When β-CoB4O7 (FM spin arrangement) is calculated with PBEsol, the volume is 7.5 Å³/atom.
We ran MACE-MPA-0 (machine-learned potential) on MnNi8Pt2Pd (space group Amm2) and found that its volume is 12.4 Å³/atom.
We ran PBEsol on Cd2HfZrN4 (space group Imma) (Imma-ordered, unlike-pair fraction 62%) and found that its volume is 12.4 Å³/atom.
We ran r²SCAN on TiSi4C5 (space group R3m) and found that its volume is 10.9 Å³/atom.
When Pt5Zn3 (space group Pbam) is calculated with HSE06, the volume is 14.6 Å³/atom.
We ran PBEsol on Hf2TiRuO8 (space group C2/m) and found that its volume is 11.4 Å³/atom.
We ran r²SCAN on HfZr4N5 (space group I4/mmm) ((110) plane strained biaxially by +1.5%) and found that its volume is 12.2 Å³/atom.
We ran EAM (force field) on Au2Ag3 (space group R-3m) and found that its volume is 16.8 Å³/atom.
We ran BEEF-vdW on AgAuBi8 (space group C222) and found that its volume is 32.0 Å³/atom.
When sigma-phase Ta2Al ((001) plane strained biaxially by +2.4%) is calculated with SevenNet-0 (machine-learned potential), the volume is 17.7 Å³/atom.
When ScGaB2O6 (space group R-3) is calculated with PBEsol, the volume is 9.3 Å³/atom.
When ilmenite-type NiTiO3 (+1% [0001] uniaxial strain) is calculated with MACE-MPA-0 (machine-learned potential), the volume is 10.5 Å³/atom. In the lab, unstrained NiTiO3 (R-3) shows a volume of 10.11 Å³/atom (diffraction).
We ran MS-PBEl on La2Pd4GaAl3 (space group P-4m2) (-2.4% [001] uniaxial strain) and found that its volume is 19.6 Å³/atom.
When Pd2CoNiSb8 (space group P-1) ((001) plane strained biaxially by +1.5%) is calculated with r2SCAN+rVV10, the volume is 21.8 Å³/atom.
When SrRh2O6 (space group P-31m) is calculated with HSE06 (remark: doubtful), the volume is 13.7 Å³/atom.
We ran LDA on SiSn (space group F-43m) and found that its volume is 26.4 Å³/atom.
We ran PBEsol on LiLa2RuO6 (space group C2/m) and found that its volume is 11.8 Å³/atom. As measured, LiLa2RuO6 (P21/c) has a volume of 12.20 Å³/atom (diffraction).
When Mn5Co (space group P-62m) is calculated with r²SCAN, the volume is 10.3 Å³/atom.
We ran PBEsol on MgV4Co5 (space group P4/mmm) and found that its volume is 12.1 Å³/atom.
We ran MACE-MPA-0 (machine-learned potential) on CoIrGe2 (space group P21) (+1.6% [001] uniaxial strain) and found that its volume is 13.9 Å³/atom.
We ran PET-OMat-S (machine-learned potential) on Cr3Ga (space group Pm-3n) and found that its volume is 12.1 Å³/atom. Experimentally, Cr3Ga (Pm-3n) has a volume of 12.58 Å³/atom (diffraction).
When Sn3Si2GeN8 (space group Cm) (at 10 GPa) is calculated with PET-OMAD-S (machine-learned potential), the volume is 10.5 Å³/atom.
We ran PBEsol on Sc4WMn5 (space group P4/mmm) (spin polarization neglected) and found that its volume is 14.5 Å³/atom.
When Mg2Hg3Se5 (space group I-4m2) is calculated with PET-MAD-S 1.6 (machine-learned potential), the volume is 28.3 Å³/atom.
When Mn4SnC2As (space group P-6m2) is calculated with HSE06 (remark: not the ground state; doubtful), the volume is 14.7 Å³/atom.
We ran r2SCAN+D3(BJ) on InSeBr (space group P3m1) and found that its volume is 28.3 Å³/atom.
We ran WC on B2 CaSe and found that its volume is 23.3 Å³/atom.
We ran SevenNet-0 (machine-learned potential) on SrNiYTaO6 (space group F-43m) and found that its volume is 12.6 Å³/atom.
We ran r2SCAN+rVV10 on Ag5Zn3 (space group P2/m) and found that its volume is 15.7 Å³/atom.
We ran r²SCAN on BaAlBr6 (space group Fm-3m) and found that its volume is 45.3 Å³/atom.
When B3P2As (space group Pmm2) (at 4 GPa) is calculated with PBEsol, the volume is 11.9 Å³/atom.
We ran r2SCAN+rVV10 on Nb3AlN2 (space group P63/mmc) and found that its volume is 13.1 Å³/atom.